DFT-PBEsol run on Ca3AsSb (#221), -1.2% uniaxial strain along [110] finished: crystallographic density D_x = 3.315 g/cc, mean nearest-neighbour distance = 2.923 angstrom, minimum distance from Sb to its nearest neighbors = 3.789 angstrom, longest center-to-vertex distance in the Sb coordination polyhedron = 3.860 angstrom, mean transverse normal strain = 0.342 %
DFT-PBEsol run on rock-salt AlAs, -3% biaxial strain in the (001) plane finished: crystallographic density D_x = 4.887 g/cc, mean nearest-neighbour distance = 2.547 angstrom, minimum distance from As to its nearest neighbors = 2.547 angstrom, longest center-to-vertex distance in the As coordination polyhedron = 2.669 angstrom, lattice strain Δd/d_0 of the (001) planes = 1.653 %; vs experiment: unstrained AlAs (zincblende, F-43m): density 3.76 g/cm³
DFT-PBE run on Rb2Hf2O5 (#123) finished: crystallographic density D_x = 6.675 g/cc, mean nearest-neighbour distance = 2.239 angstrom, cell length a = 4.069 angstrom, lattice constant c = 9.135 angstrom, mean first-shell distance ⟨R⟩ for the Rb site = 3.161 angstrom
DFT-PBEsol run on TaZrCN (P3m1) finished: crystallographic density D_x = 10.58 g/cc, mean nearest-neighbour distance = 2.254 angstrom, cell length a = 3.061 angstrom, lattice constant c = 5.770 angstrom, mean Zr-site bond distance (CN = 6) = 2.329 angstrom
DFT-PBEsol run on KNaVF6 (#216), -1% biaxial strain in the (001) plane finished: crystallographic density D_x = 2.752 g/cc, mean nearest-neighbour distance = 2.007 angstrom, minimum distance from Na to its nearest neighbors = 2.223 angstrom, longest center-to-vertex distance in the Na coordination polyhedron = 2.276 angstrom, lattice strain Δd/d_0 of the (001) planes = 0.469 %
DFT-PBEsol run on Si2CGe (#160) finished: crystallographic density D_x = 3.944 g/cc, mean nearest-neighbour distance = 2.032 angstrom, cell length a = 3.362 angstrom, lattice constant c = 18.16 angstrom, mean first-shell distance ⟨R⟩ for the Si site = 1.985 angstrom
DFT-PBEsol run on CsCl-type GaRu finished: crystallographic density D_x = 10.57 g/cc, mean nearest-neighbour distance = 2.593 angstrom, cell length a = 2.994 angstrom, mean Ga-site bond distance (CN = 8) = 2.593 angstrom; vs experiment: a = 3.01 Å (diffraction)
DFT (LDA) run on Ge2ZrNbO6 (#123) finished: crystallographic density D_x = 5.482 g/cc, mean nearest-neighbour distance = 2.139 angstrom, cell length a = 4.012 angstrom, lattice constant c = 8.003 angstrom, mean Nb-site bond distance (CN = 6) = 1.985 angstrom
DFT-r2SCAN run on BiSbS3 (Immm) finished: crystallographic density D_x = 5.580 g/cc, mean nearest-neighbour distance = 2.639 angstrom, cell length a = 4.462 angstrom, length of lattice vector b = 5.073 angstrom, lattice constant c = 22.45 angstrom, mean S-site bond distance (CN = 6) = 3.005 angstrom
DFT-PBEsol run on purple plague (AuAl2) (Fm-3m) finished: crystallographic density D_x = 7.672 g/cc, mean nearest-neighbour distance = 2.603 angstrom, cell length a = 6.012 angstrom, mean Al-site bond distance (CN = 4) = 2.603 angstrom; vs experiment: density 7.71 g/cm³ (fcc, X-ray density from lattice constant), a = 5.99 Å (C1 (fluorite or antifluorite type))
rev-vdW-DF2 run on FeCl2 (#12) (remark: not the ground state) finished: crystallographic density D_x = 3.398 g/cc, mean nearest-neighbour distance = 2.450 angstrom, cell length a = 6.218 angstrom, length of lattice vector b = 3.447 angstrom, lattice constant c = 6.143 angstrom, lattice angle β of the conventional cell = 109.8 degrees; vs experiment: FeCl2 (hexagonal, R-3m): density 3.16 g/cm³ (298 K)
DFT-PBEsol run on Fe2IrPt3Ni2 (#47) finished: crystallographic density D_x = 15.93 g/cc, mean nearest-neighbour distance = 2.612 angstrom, cell length a = 3.790 angstrom, length of lattice vector b = 3.829 angstrom, lattice constant c = 7.232 angstrom, mean Ir-site bond distance (CN = 12) = 2.639 angstrom